First-principles data

Mn2VSb3 (R-3c, No. 167) by r²SCAN -> largest atom-resolved magnetic moment 3.91 μB, net magnetization 0.88 T, modulus of the electron spin polarization P(E_F) 50 %, lowest energy among non-FM spin configurations, referenced to FM 22 meV per magnetic atom
LuGd2Si2H4 (Cmmm, No. 65) by r²SCAN -> largest atom-resolved magnetic moment 6.93 μB, net magnetization 0.00 T, modulus of the electron spin polarization P(E_F) 0.0 %, lowest energy among non-FM spin configurations, referenced to FM -12 meV per magnetic atom
rutile FeF2 (P4_2/mnm, No. 136) by r²SCAN -> largest atom-resolved magnetic moment 3.39 μB, net magnetization 0.00 T, lowest energy among non-FM spin configurations, referenced to FM -34.1 meV per magnetic atom [lab value: ordered moment = 4.05 μB (for Fe, at a low temperature); FeF2 (amorphous): saturation moment per atom = 1.3 μB (film, approximate; saturated at high field, below 21 K, magnetization)]
LiO2 (R-3m, No. 166) by r²SCAN (remark: the magnetic order is undecided) -> largest atom-resolved magnetic moment 0.32 μB, net magnetization 0.00 T, modulus of the electron spin polarization P(E_F) 0.0 %, lowest energy among non-FM spin configurations, referenced to FM -2 meV per magnetic atom